Relaxed structures from a DFT study of interstitial Fe in MgAl2O4 (Fd-3m)

They can include metastable forms and reference structures, such as a clean host or a free molecule. Learned potentials proposed many of the starting structures, and made any amorphous part.

A periodic cell (Al24FeMg12O48, charge +5, atomic moments summing to 2.9 μB), relaxed in r2SCAN with forces of up to 0.21 eV/Å left:
85
Lattice="-8.0847 -4.0424 4.0424 -4.0424 4.0424 8.0847 -4.0424 8.0847 -4.0424" pbc="T T T"
Al -2.045 4.047 -1.982
Al -4.039 6.1 -2.015
O -6.057 6.226 -1.888
O -9.956 3.964 -0.065
O -4.192 6.263 -0.106
O -6.212 8.041 -0.094
Al -2.073 2.013 -0.013
Al -8.078 3.934 0.044
Al -6.024 6.063 0.009
O -4.005 1.85 0.126
O -6.201 4.223 0.134
O -7.988 6.237 0.1
Mg -11.113 5.101 0.988
Mg -7.051 0.964 1.058
Mg -6.261 8.542 1.799
O -10.225 1.901 1.906
O -2.205 1.902 1.9
O -7.961 4.204 1.9
O -6.183 6.08 1.909
O -8.173 8.034 1.87
Al -1.987 0.052 1.981
Al -4.078 2.085 1.958
Al -6.06 4.069 2.046
Al -8.103 6.038 2.05
O -9.965 6.194 2.121
Mg -4.452 -1.835 2.248
O -8.242 -0.113 2.15
O -3.994 0.096 2.17
O -5.96 2.156 2.154
O -4.164 3.932 2.187
O -12.274 3.981 2.165
Mg -9.085 3.02 3.008
Mg -4.946 6.978 3.158
O -4.178 1.923 3.947
O -8.147 6.236 3.898
O -9.889 7.964 3.854
O -8.255 -1.902 3.954
O -10.1 -0.119 3.951
Al -8.258 -0.03 4.034
Fe -4.143 0.117 4.038
Al -6.162 2.087 4.041
O -5.932 3.922 3.955
Al -12.002 4.095 4.013
Al -10.068 6.058 4.032
O -6.213 8.238 3.984
O -5.936 0.113 4.14
O -7.988 1.835 4.118
Al -4.032 4.081 4.098
O -10.174 4.155 4.164
O -11.981 5.99 4.15
Al -8.075 8.108 4.167
O -8.002 10.008 4.178
Mg -10.95 9.011 4.937
Mg -11.162 1.038 5.068
Mg -7.078 5.061 5.052
O -7.979 0.072 5.913
O -6.223 1.877 5.942
O -12.165 4.177 5.912
O -10.213 5.959 5.944
Al -8.125 1.987 6.033
O -3.972 4.118 5.974
O -7.996 8.22 5.993
Al -6.126 -0.015 6.082
O -8.199 3.88 6.121
Al -10.11 4.037 6.064
Al -12.081 6.14 6.068
O -10.005 2.115 6.192
O -5.993 6.189 6.173
O -13.959 6.272 6.215
O -12.191 8.163 6.225
Mg -9.148 -1.043 7.078
Mg -5.09 3.01 7.067
Mg -9.127 7.079 7.107
Al -8.121 4.046 7.939
O -10.01 3.917 7.953
O -12.187 6.162 7.983
Al -10.151 1.992 8.087
O -8.214 2.144 8.133
Al -14.139 6.131 8.124
O -10.24 0.079 8.208
O -6.265 4.125 8.218
O -12.007 1.873 8.257
O -10.284 1.876 10.005
Al -10.177 -0.012 10.122
Al -12.143 2.013 10.152

A periodic cell (Al24FeMg12O48, charge +3, atomic moments summing to 4.8 μB), relaxed in r2SCAN with forces of up to 0.14 eV/Å left:
85
Lattice="-8.0847 -4.0424 4.0424 -4.0424 4.0424 8.0847 -4.0424 8.0847 -4.0424" pbc="T T T"
Al -4.011 6.025 -2.095
O -5.902 6.205 -1.989
Al -6.057 8.065 -2.033
O -4.162 6.261 -0.259
O -9.847 3.839 -0.172
O -5.914 7.993 -0.15
Al -6.048 6.084 -0.052
Al -2.013 2.026 -0.031
Al -7.98 4.011 -0.02
O -6.08 4.176 0.109
O -7.93 5.947 0.106
O -3.885 1.935 0.154
Mg -10.923 4.94 0.764
Mg -7.014 1.002 1.039
Mg -7.01 9.114 0.99
O -3.884 0.157 1.934
O -10.185 1.917 1.915
O -2.004 1.998 1.949
O -7.917 4.17 1.899
O -6.069 5.963 1.88
Al -10.066 0.011 2.014
Al -4.052 2.022 2.05
Al -6.009 4.07 2.022
Al -7.959 6.056 1.999
Al -10.002 8.123 2.027
O -5.908 2.173 2.143
O -3.972 3.959 2.144
O -12.19 4.164 2.098
O -10.129 6.172 2.126
O -8.145 7.938 2.099
O -8.164 -0.098 2.172
Fe -12.217 6.221 2.388
Mg -9.031 3.04 3.019
Mg -4.991 -0.98 3.058
Mg -4.995 7.074 3.057
O -4.124 2.157 3.949
O -5.896 3.964 3.933
O -8.135 6.151 3.884
O -9.919 7.945 3.915
O -8.158 -1.881 4.042
Al -8.028 0.049 4.009
Al -8.016 8.076 4.025
O -9.966 -0.084 4.053
Al -6.022 2.05 4.061
Al -12.092 4.019 4.078
Al -4.028 4.066 4.141
Al -9.974 6.04 4.103
O -7.91 10 4.135
O -6.148 0.125 4.182
O -7.936 1.918 4.196
O -10.176 4.132 4.156
O -11.954 5.945 4.174
O -6.126 8.18 4.16
Mg -11.24 1.172 4.867
Mg -11.079 9.065 5.007
Mg -7.023 5.069 5.064
O -11.96 4.118 5.944
O -7.994 0.036 6.003
O -6.153 1.908 5.985
O -3.884 4.169 6.027
O -10.156 5.932 5.956
Al -14.049 8.042 6.04
O -7.925 8.179 5.953
Al -8.023 2.082 6.09
Al -10.069 4.034 6.075
Al -12.064 6.052 6.103
O -9.97 2.008 6.179
O -8.17 3.942 6.178
O -13.952 6.131 6.161
O -5.908 6.198 6.212
O -12.135 7.946 6.165
Mg -9.968 -0.08 6.397
Mg -5.026 3.034 7.101
Mg -9.054 7.061 7.075
O -8.162 2.152 7.982
O -9.958 3.925 7.976
O -12.142 6.135 7.98
Al -8.051 4.06 8.099
Al -14.06 6.02 8.061
O -10.194 0.147 8.249
Al -10.069 2.061 8.185
O -6.137 4.193 8.212
O -11.977 1.931 8.251
O -10.173 1.921 10.071
Al -12.078 2.029 10.133

A periodic cell (Al24FeMg12O48, atomic moments summing to 2 μB), relaxed in r2SCAN with forces of up to 0.28 eV/Å left:
85
Lattice="-8.0847 -4.0424 4.0424 -4.0424 4.0424 8.0847 -4.0424 8.0847 -4.0424" pbc="T T T"
Al -4.032 6.059 -2.068
O -5.93 6.168 -1.964
O -4.115 6.16 -0.155
O -5.882 7.936 -0.196
Al -2.023 1.991 -0.076
O -9.965 3.964 -0.094
Al -6.041 6.071 -0.062
Al -8.061 4.069 -0.006
O -3.927 1.908 0.067
O -6.139 4.188 0.081
O -7.956 5.966 0.103
Mg -7.07 1.016 0.992
Mg -11.133 5.085 0.961
Mg -6.661 8.912 1.196
O -2.056 1.868 1.771
Al -1.984 -0.011 1.934
O -3.904 0.11 1.853
O -10.211 1.903 1.873
O -7.939 4.171 1.913
O -6.146 6.014 1.867
Al -3.964 2.013 2.002
Al -6 4.128 1.953
Al -8.092 6.071 2.005
O -8.195 -0.089 2.119
O -5.963 2.209 2.056
O -12.19 3.916 2.082
O -4.126 3.95 2.116
O -8.188 7.954 2.13
O -10.021 6.131 2.165
Mg -9.174 3.086 2.961
Mg -5.028 -0.922 3.077
Mg -5.009 7.045 3.056
O -3.47 2.243 3.816
Al -6.409 2.26 3.835
O -8.232 -1.934 3.884
O -10.032 -0.124 3.881
O -5.954 4.022 3.877
O -8.198 6.179 3.919
O -10.026 7.942 3.947
Al -12.098 4.032 3.995
Al -3.943 4.044 4.049
Al -8.093 8.092 4.019
Al -8.161 -0.054 4.053
O -8.117 1.914 4.13
Al -10.108 6.049 4.056
O -6.159 8.209 4.098
O -7.963 9.993 4.117
O -10.224 4.154 4.158
O -12.029 5.953 4.153
O -6.322 -0.08 4.266
Fe -4.743 1.288 4.661
Mg -11.091 1.012 5.026
Mg -11.132 9.125 5.019
Mg -7.095 5.08 5.05
O -12.059 4.172 5.939
O -3.898 4.177 5.946
O -7.968 8.189 5.909
O -8.144 0.072 5.979
O -10.208 5.952 5.953
Al -6.059 8.085 6.025
Al -6.271 -0.093 6.14
O -6.326 1.805 6.072
Al -8.168 1.991 6.1
O -8.212 3.923 6.136
Al -10.124 4.045 6.063
Al -12.089 6.106 6.073
O -5.948 6.186 6.114
O -10.042 2.158 6.181
O -13.961 6.246 6.218
O -12.19 8.011 6.188
Mg -5.04 2.968 6.966
Mg -9.25 -1.084 7.131
Mg -9.081 7.088 7.053
O -8.221 2.166 7.979
O -10.002 3.962 7.957
Al -8.074 4.047 8.049
O -12.203 6.206 7.987
Al -10.093 2.07 8.12
O -6.166 4.116 8.101
Al -14.128 6.094 8.081
O -10.122 0.227 8.239
O -11.988 1.921 8.208
O -10.201 1.977 10.034
Al -10.064 0.063 10.12
Al -12.109 2.034 10.1

A periodic cell (Al24FeMg12O48, atomic moments summing to 2 μB), relaxed in r2SCAN with forces of up to 0.16 eV/Å left:
85
Lattice="-8.0847 -4.0424 4.0424 -4.0424 4.0424 8.0847 -4.0424 8.0847 -4.0424" pbc="T T T"
Al -4.047 6.034 -1.997
Al -6.075 8.068 -1.989
O -5.951 6.153 -1.901
O -9.919 3.865 -0.166
O -4.145 6.147 -0.09
O -5.945 7.952 -0.095
Al -2.019 2.034 0.014
Al -8.025 4.016 -0.014
Al -6.048 6.052 0.003
O -3.912 1.907 0.127
O -6.118 4.155 0.082
O -7.95 5.938 0.119
Mg -11.239 4.681 0.842
Mg -7.044 1.031 1.033
Mg -7.018 9.109 0.984
O -3.933 0.094 1.946
O -10.212 1.925 1.892
O -2.131 1.902 1.935
O -7.846 4.078 1.873
O -6.146 5.945 1.91
Al -4.016 2.017 2.042
Al -5.994 4.047 1.994
Al -8.057 5.98 2.02
O -8.207 -0.087 2.112
O -5.901 2.158 2.108
O -4.101 3.937 2.143
O -12.27 3.869 2.173
O -9.863 5.539 2.219
O -8.106 7.986 2.156
Al -9.85 8.436 2.182
Mg -9.155 3.178 2.959
Mg -5.035 7.048 3.046
Mg -5.094 -1.004 3.113
O -8.218 -1.934 3.923
O -10.028 -0.088 3.879
O -5.911 3.972 3.925
O -8.171 6.168 3.937
Al -8.17 0.202 3.952
Al -6.088 2.106 3.987
O -4.152 2.139 3.961
Al -4.006 4.048 4.05
Al -10.104 6.008 4.04
O -9.906 8.026 3.985
O -6.252 0.258 4.053
O -8.006 2.071 4.101
Al -12.123 4.016 4.083
Al -8.019 8.048 4.085
O -7.954 10.014 4.141
O -12.015 5.931 4.187
O -6.15 8.183 4.16
O -10.241 4.093 4.255
Mg -11.076 1.024 5.074
Mg -7.066 5.037 5.059
Mg -11.116 9.106 5.069
Fe -6.903 -1.297 5.529
O -8.231 0.261 5.814
O -6.194 2.049 5.945
Al -8.152 2.092 6.036
O -12.032 4.154 5.997
O -3.894 4.155 5.979
O -10.201 5.958 5.958
Al -14.1 8.072 6.042
O -7.948 8.187 5.954
Al -10.126 4.056 6.112
Al -12.109 6.052 6.067
Al -6.06 8.079 6.05
O -10.033 2.178 6.22
O -8.202 3.967 6.207
O -14.012 6.156 6.163
O -5.945 6.164 6.17
O -12.2 7.96 6.161
Mg -9.041 -1.012 7.051
Mg -5.044 3.091 7.088
Mg -9.064 7.056 7.071
O -8.179 2.133 7.967
O -9.98 3.942 8.017
O -12.195 6.147 7.963
Al -10.089 2.027 8.109
Al -8.08 4.043 8.115
Al -14.1 6.03 8.062
O -10.183 0.103 8.201
O -11.996 1.909 8.22
O -6.16 4.154 8.227
O -10.194 1.911 10.013
Al -12.11 2.029 10.112

A periodic cell (Al24FeMg12O48, charge +3, atomic moments summing to 4.8 μB), relaxed in r2SCAN with forces of up to 0.16 eV/Å left:
85
Lattice="-8.0847 -4.0424 4.0424 -4.0424 4.0424 8.0847 -4.0424 8.0847 -4.0424" pbc="T T T"
Al -2.034 4.045 -2.015
Al -4.048 6.066 -2
O -5.975 6.194 -1.866
O -10.009 3.961 -0.087
O -4.189 6.208 -0.075
O -6.064 8.042 -0.069
Al -2.014 2.012 -0.03
Al -8.117 4.007 0.019
Al -6.047 6.025 0.019
O -3.923 1.889 0.106
O -6.222 4.166 0.109
O -8.006 6.138 0.134
Mg -6.173 10.006 0.314
Fe -7.951 8.224 0.385
Mg -7.079 1.003 0.999
Mg -11.13 5.05 1.043
O -10.234 1.912 1.936
Al -4.068 2.03 1.949
O -8.003 4.163 1.901
O -6.209 5.947 1.914
Al -2.007 -0.026 1.964
O -3.937 0.092 1.97
O -2.133 1.899 1.994
Al -6.075 4.037 2.013
O -8.173 -0.134 2.121
O -5.942 2.12 2.127
O -4.159 3.904 2.125
Al -8.107 5.997 2.117
Al -10.137 8.109 2.087
O -12.267 3.946 2.179
O -10.018 6.201 2.164
O -8.206 7.98 2.178
Mg -5.184 -1.163 2.798
Mg -9.113 3.032 3.031
Mg -5.095 7.115 3.005
O -8.176 -1.909 3.928
O -9.994 -0.126 3.947
O -4.096 2.031 3.934
O -5.943 3.915 3.919
Al -8.106 0.001 3.978
Al -6.093 2.055 4.021
Al -4.075 4.093 4.016
O -8.207 6.191 3.965
O -10.018 7.987 3.951
O -5.963 0.099 4.131
O -7.942 1.894 4.089
Al -12.081 4.033 4.06
O -10.226 4.191 4.144
O -12.167 5.982 4.148
Al -10.114 6.086 4.07
Al -8.087 8.101 4.117
O -6.195 8.195 4.18
O -7.999 10 4.188
Mg -11.14 1.007 5.037
Mg -7.063 5.055 5.049
Mg -11.119 9.107 5.079
O -7.891 0.168 5.827
O -6.157 1.917 5.917
O -3.957 4.136 5.908
O -12.018 4.173 5.946
O -10.248 5.977 5.948
Al -8.068 2.059 6.016
O -7.993 8.203 5.999
O -9.98 2.112 6.134
O -8.198 3.934 6.148
Al -10.11 4.051 6.059
Al -12.113 6.08 6.137
Al -14.179 8.079 6.111
O -14.032 6.196 6.215
O -5.955 6.173 6.166
O -12.256 8.017 6.214
Mg -8.968 -0.871 6.849
Mg -5.035 3.013 7.056
Mg -9.114 7.069 7.087
Al -10.124 2.007 8.009
O -8.203 2.104 7.951
O -9.988 3.922 7.966
Al -8.086 4.025 8.044
O -12.252 6.174 8.006
O -10.227 -0.055 8.143
O -12.026 1.901 8.12
Al -14.177 6.053 8.1
O -6.177 4.148 8.194
O -10.287 1.82 9.869
Al -12.169 2 10.059

A periodic cell (Al52FeMg26O104, charge +2, atomic moments summing to 3.9 μB), relaxed in r2SCAN:
183
Lattice="12.1271 4.0424 0 4.0424 0 12.1271 0 -12.1271 4.0424" pbc="T T T"
Mg 9.091 1.02 1.019
O 1.913 -2.124 1.921
O 10.006 -2.133 1.925
O 4.154 0.116 1.904
O 12.248 0.118 1.936
Al 2.024 -4.035 2.033
Al 8.094 -2.007 2.024
Al 6.074 0.005 2.011
Al 12.13 2.029 2.027
O 3.932 -4.152 2.133
O 6.186 -1.896 2.122
O 7.983 -0.097 2.131
O 10.217 2.129 2.138
Mg 7.073 -5.057 3.011
Mg 3.031 -0.995 3.02
Mg 11.119 -1.006 3.036
O 6.168 -8.217 3.916
O 7.99 -1.89 3.927
O 6.184 -0.087 3.923
O 12.011 2.142 3.936
Al 8.073 -8.107 4.022
Al 10.081 -6.093 4.008
Al 2.034 -6.049 4.044
O 12.011 -5.955 3.953
O 3.932 -5.942 3.962
O 10.22 -4.162 3.957
O 2.145 -4.15 3.964
Al 12.117 -4.056 4.04
Al 4.078 -4.006 3.999
Al 6.086 -1.993 4.022
Al 8.089 0.014 4.038
Al 10.104 2.029 4.048
O 4.148 -10.216 4.145
O 9.98 -8.005 4.125
O 8.166 -6.196 4.125
O 5.99 -3.906 4.12
O 4.176 -2.092 4.12
O 1.89 0.114 4.148
O 1.905 -7.964 4.179
O 12.248 -2.137 4.181
O 10.006 0.117 4.162
O 8.201 1.924 4.16
Mg 1.019 -11.131 5.046
Mg 5.067 -7.095 5.035
Mg 9.088 -3.017 5.04
Mg 13.126 1.024 5.047
Mg 5.065 1.012 5.051
O 5.951 -10.213 5.945
O 8.162 -8.002 5.934
O 9.924 -6.243 5.888
O 4.24 -3.841 5.87
O 5.992 -2.093 5.931
Al 4.055 -10.118 6.049
Al 2.049 -8.114 6.028
Al 10.078 -8.123 6.039
Al 8.043 -6.095 6.031
Al 6.111 -4.002 6.024
O 12.233 -3.939 6.039
Al 4.08 -1.97 6.028
Al 12.097 -1.994 6.029
O 8.202 0.121 5.959
O 9.999 1.918 5.963
O 1.916 -6.17 6.057
Al 2.021 -0.008 6.065
Al 10.096 0.016 6.06
O 2.129 -9.996 6.189
O 3.931 -8.195 6.184
O 12.006 -8.173 6.178
O 6.144 -5.937 6.167
O 7.998 -4.164 6.169
O 2.147 -1.927 6.167
O 10.217 -1.912 6.19
O 3.927 -0.093 6.164
O 12.019 -0.112 6.187
Mg 10.987 -5.186 6.938
Mg 3.18 -4.91 6.877
Mg 7.065 -9.105 7.078
Mg 7.082 -0.991 7.079
O 3.924 -9.985 7.984
O 2.112 -8.156 7.973
O 10.211 -8.173 7.967
O 7.978 -5.951 7.956
O 6.156 -4.148 7.951
O 3.938 -1.922 7.952
O 12.055 -1.933 7.973
O 10.225 -0.12 7.987
Al 2.045 -10.146 8.093
Al 4.081 -8.103 8.088
Al 12.109 -8.094 8.077
Al 6.063 -6.042 8.071
Al 8.068 -4.053 8.075
Al 10.063 -2 8.093
Al 4.042 0.012 8.083
Al 12.11 0.035 8.089
Al 14.174 2.023 8.07
O 5.941 -7.939 8.177
O 4.015 -6.15 8.185
O 12.229 -6.094 8.199
O 10.072 -3.942 8.194
O 8.194 -2.153 8.185
O 14.064 -0.033 8.182
O 5.946 0.117 8.19
O 12.275 1.894 8.172
Mg 14.008 -2.162 8.436
Fe 12.296 -3.874 8.478
Mg 9.079 -7.079 9.1
Mg 5.058 -3.022 9.098
Mg 9.081 1.017 9.092
O 4.155 -7.954 9.985
O 12.225 -7.981 9.987
O 5.941 -6.15 9.968
O 14.019 -6.176 9.994
O 8.184 -3.949 9.978
O 9.99 -2.153 9.992
O 4.147 0.11 9.99
O 12.258 0.107 9.983
O 14.061 1.892 9.964
Al 8.08 -10.097 10.11
Al 6.064 -8.078 10.109
Al 8.072 -2.019 10.11
Al 6.061 0.002 10.102
Al 12.13 2.018 10.1
O 6.167 -9.982 10.206
O 7.961 -8.186 10.216
Al 12.107 -6.125 10.183
Al 4.078 -6.042 10.181
O 10.196 -5.971 10.241
O 3.955 -4.133 10.245
Al 10.041 -4.062 10.181
O 6.175 -1.912 10.215
O 7.974 -0.116 10.203
Al 14.17 0.032 10.18
O 10.221 2.118 10.195
O 11.969 -4.199 10.279
O 14.298 -1.876 10.27
Mg 3.015 -9.073 11.102
Mg 11.113 -9.098 11.13
Mg 7.063 -5.053 11.128
Mg 11.136 -1.029 11.103
Mg 15.169 3.019 11.109
O 7.963 -9.992 12.015
O 6.161 -8.183 12.013
O 14.257 -8.2 12.007
O 7.978 -1.916 12.012
O 6.179 -0.112 12.012
O 12.02 2.114 11.998
Al 6.052 -10.098 12.122
Al 8.072 -8.085 12.132
O 12.006 -5.968 12.052
O 3.952 -5.945 12.053
O 10.201 -4.161 12.051
Al 6.067 -2.019 12.133
Al 14.148 -2.027 12.144
O 14.271 -0.097 12.051
Al 8.09 -0.003 12.117
Al 10.108 2.007 12.111
O 4.141 -10.205 12.231
O 9.984 -7.982 12.241
O 8.179 -6.175 12.247
Al 10.086 -6.076 12.156
Al 4.055 -4.03 12.16
Al 12.132 -4.038 12.169
O 12.242 -2.133 12.249
O 10 0.104 12.223
O 5.96 -3.928 12.254
O 14.04 -3.934 12.252
O 4.158 -2.123 12.252
Mg 13.149 -7.085 13.149
Mg 5.06 -7.079 13.162
Mg 9.093 -3.014 13.155
O 5.945 -10.212 14.038
O 8.181 -7.978 14.044
Al 4.041 -10.107 14.146
Al 10.098 -8.099 14.144
O 9.981 -6.187 14.05
O 12.246 -3.927 14.054
O 12.017 -8.214 14.238
Al 8.079 -6.069 14.157
Al 14.152 -4.038 14.157
O 3.936 -8.195 14.278
O 6.172 -5.951 14.282
O 14.261 -5.952 14.259
Mg 7.065 -9.099 15.158

A periodic cell (Al52FeMg26O104, charge +4, atomic moments summing to 2 μB), relaxed in r2SCAN:
183
Lattice="12.1271 4.0424 0 4.0424 0 12.1271 0 -12.1271 4.0424" pbc="T T T"
Mg 9.087 1.05 1.024
O 10.029 -2.159 1.9
O 1.911 -2.1 1.912
O 4.135 0.121 1.922
O 12.244 0.123 1.914
Al 2.025 -4.031 2.027
Al 6.076 0.004 2.033
Al 12.143 2.007 2.007
O 3.925 -4.142 2.146
Al 8.097 -1.996 2.056
O 6.194 -1.91 2.148
O 7.998 -0.101 2.147
O 10.253 2.169 2.126
Mg 11.121 -1 3.024
Mg 7.047 -5.033 3.05
Mg 3.031 -1.007 3.052
O 6.145 -8.187 3.938
O 3.917 -5.956 3.942
O 10.24 -4.156 3.93
O 2.111 -4.149 3.939
Al 12.12 -4.021 3.94
O 6.185 -0.102 3.939
O 12.043 2.139 3.911
Al 6.061 -10.095 4.044
Al 8.05 -8.079 4.043
Al 10.029 -6.076 4.017
Al 2.029 -6.04 4.036
O 7.996 -1.911 3.952
Al 10.106 2.02 4.043
O 9.974 -7.973 4.143
O 8.159 -6.168 4.141
O 12.021 -5.936 4.091
Al 4.031 -4.031 4.055
Al 6.066 -2.014 4.059
Al 8.097 0.001 4.058
O 4.134 -10.214 4.169
O 1.861 -7.988 4.176
O 5.937 -3.922 4.166
O 12.21 -2.167 4.17
O 4.143 -2.116 4.166
O 10.025 0.122 4.158
O 8.214 1.918 4.16
Mg 1.185 -11.237 4.927
Mg 5.07 1.023 5.043
Mg 5.048 -7.06 5.058
Mg 9.111 -3.049 5.079
Mg 13.15 1.015 5.069
O 1.888 -6.173 5.946
O 9.92 -6.191 5.924
O 5.936 -10.204 5.973
Al 2.05 -8.038 6.034
O 8.16 -7.98 5.956
O 4.123 -3.924 5.965
O 5.94 -2.125 5.966
Al 12.119 -1.969 6.029
O 8.217 0.126 5.97
O 10.029 1.918 5.955
Al 4.053 -10.116 6.051
Al 10.036 -8.097 6.052
Al 8.06 -6.057 6.065
Al 6.03 -4.037 6.063
Al 4.035 -2.009 6.061
Al 10.114 0.019 6.061
O 2.026 -9.967 6.185
O 3.888 -8.178 6.217
O 12.019 -7.994 6.202
O 6.157 -5.954 6.191
O 7.959 -4.15 6.185
O 12.215 -3.943 6.151
O 2.111 -1.863 6.171
O 10.229 -1.887 6.175
O 3.921 -0.062 6.171
O 12.05 -0.12 6.225
Mg 11.71 -5.842 6.281
Mg 7.079 -9.106 7.09
Mg 3.003 -5.049 7.095
Mg 7.093 -1.022 7.058
O 3.887 -9.941 7.98
O 1.884 -8.161 7.992
O 10.235 -8.183 7.981
O 7.963 -5.938 7.984
O 6.141 -4.151 7.983
O 12.01 -2.12 7.956
O 3.918 -1.884 7.968
O 10.276 -0.119 7.994
Al 2.047 -10.12 8.086
Al 12.111 -8.164 8.101
Al 4.137 -8.06 8.08
Al 6.058 -6.05 8.088
Al 8.005 -4.056 8.057
Fe 12.047 -3.959 8.079
Al 10.076 -1.965 8.081
Al 4.075 -0.018 8.103
Al 12.151 0.109 8.11
Al 14.146 2.062 8.091
O 1.867 -11.957 8.198
O 5.958 -7.982 8.232
O 4.141 -6.182 8.201
O 12.213 -5.929 8.181
O 10.223 -3.918 8.196
O 8.235 -2.182 8.161
O 5.992 0.091 8.2
O 14.025 0.142 8.194
O 12.236 1.97 8.193
Mg 9.113 -7.039 9.084
Mg 5.04 -2.999 9.082
Mg 9.123 1.028 9.092
O 8.231 -3.96 9.935
Mg 13.929 -3.6 9.889
O 3.961 -7.96 9.975
O 12.229 -7.91 9.963
O 5.928 -6.191 10.01
O 14.019 -6.051 9.986
O 12.037 -4.119 10.01
O 10.007 -2.138 9.981
O 4.188 0.09 10.039
O 12.232 0.138 9.986
O 14.029 1.942 9.991
Al 2.034 -12.109 10.125
Al 8.102 -10.09 10.109
Al 6.108 -8.078 10.13
Al 12.093 -6.072 10.142
Al 4.062 -5.978 10.124
Al 10.074 -4.023 10.143
Al 8.106 -2.026 10.099
Al 6.119 -0.033 10.081
Al 14.144 0.044 10.112
Al 12.119 2.056 10.121
O 6.165 -9.974 10.222
O 7.996 -8.174 10.217
O 10.23 -5.918 10.229
O 3.946 -4.101 10.227
O 6.219 -1.943 10.188
O 8.029 -0.132 10.186
O 10.21 2.152 10.22
O 14.283 -1.814 10.255
Mg 11.108 -9.058 11.116
Mg 7.071 -5.04 11.102
Mg 11.139 -1.01 11.107
Mg 15.148 3.026 11.127
Mg 3.155 -9.248 11.239
O 7.996 -9.98 12.017
O 6.164 -8.196 12.013
O 14.261 -8.135 12.013
O 3.943 -5.921 12.03
O 12.043 -5.883 11.999
O 10.264 -4.11 12.001
O 8.021 -1.947 11.999
O 6.269 -0.18 11.957
O 14.269 -0.052 12.043
O 12.004 2.148 12.024
Al 6.116 -10.121 12.15
Al 8.097 -8.062 12.127
Al 10.091 -6.049 12.141
Al 4.055 -4.006 12.134
O 14.026 -3.921 12.078
Al 6.107 -2.051 12.11
Al 8.142 -0.028 12.107
O 10.008 -7.938 12.236
O 8.195 -6.141 12.231
Al 12.114 -4.009 12.239
O 5.965 -3.926 12.242
Al 14.166 -1.927 12.161
O 10.014 0.115 12.25
O 4.232 -10.274 12.306
O 4.18 -2.09 12.251
O 12.252 -2.13 12.258
Mg 5.071 -7.05 13.124
Mg 13.121 -7.06 13.158
Mg 9.106 -3.028 13.169
O 8.192 -7.947 14.028
O 9.995 -6.139 14.029
O 5.984 -10.235 14.086
O 12.28 -3.943 14.064
Al 4.085 -10.153 14.174
O 3.95 -8.228 14.228
Al 10.098 -8.066 14.154
Al 8.08 -6.044 14.151
Al 14.166 -4.043 14.157
O 12 -8.169 14.266
O 14.298 -5.954 14.26
O 6.162 -5.95 14.274
Mg 7.098 -9.071 15.157
